Simulation summary

BaCu6P2 (P4/mmm) / r2SCAN meta-GGA / share of sunlight that a flat surface absorbs: 50 % / plasmonic quality −ε1/ε2 at 633 nm: 0.00 / reflectance at 633 nm: 46 % / transmittance of daylight through a film 10 nm thick: 36 % / contrast of the reflectance between polarisations at 633 nm: 23 points / ratio of the second-greatest to the greatest of the three principal plasma energies: 1
matlockite-type BiOI / DD-RSH-CAM with spin-orbit coupling / calculated band gap: 2.2 eV [experiment: band gap 1.74 eV (matlockite, indirect)]
Bi2AlReO8 (Pm) / r2SCAN meta-GGA / volume: 16 Å³/atom
Lu4N2Se3 (C2/m) / r²SCAN+rVV10, averaged at 300 K / mean hole mass: 0.67 mₑ
KAsF6 (R3m) / r²SCAN+rVV10 / volume: 16 Å³/atom [experiment: KAsF6 (R-3): volume 14.17 Å³/atom (291 K, diffraction)]
Zr3AlC (Cmcm) / r2SCAN meta-GGA / volume: 18 Å³/atom
InGaTeO6 (P312) / r2SCAN meta-GGA / hole mass in the heaviest direction: 25.779 mₑ / holes' distance to the next band at their edge: 0.35 eV
La3(B3O6)(BH4)2(BO3)(OH) (Pm) / HSE06 hybrid DFT / calculated band gap: 5.0 eV
Na2PdH5 (P4/mmm) / r²SCAN with the coupling to phonons / Sommerfeld coefficient γ in r2SCAN: 1.46 mJ/(mol K²)
Pb2(C2O4)Br2 (C2/m) / r2SCAN meta-GGA / density: 6.13 g/cm³ / energy above competing phases: 50 meV/atom / cohesive energy: 4.72 eV/atom
KCuO2 (Cmcm), temperature: 300 / Boltzmann equation in PET-OMAD (on a structure that the potential relaxed and DFT didn't) / free path beyond which half of the heat is carried at 300 K by the Boltzmann equation in a learned potential: 6.4 nm
SrGaSbO (P63mc) / HSE06 hybrid DFT / calculated band gap: 1.7 eV
Y2PtAg (Fm-3m), wavelength: 633, thickness: 10 / DFT (PBEsol) / chroma C*: 10 / share of sunlight that a flat surface absorbs: 40 % / share of daylight that a film 10 nm thick passes: 55 % / width of the hyperbolic range of photon energy: 0.00 eV
RbIO3 (Cmc21) / r2SCAN meta-GGA / formation energy: -1.0 eV/atom
NaLiO (Cmce) / r²SCAN+U / formation energy: -1.6 eV/atom
YbAg3 (Pmmn) / PBEsol, Reuss's bound at 300 K / Reuss bulk modulus at 300 K by PBEsol: 67.8 GPa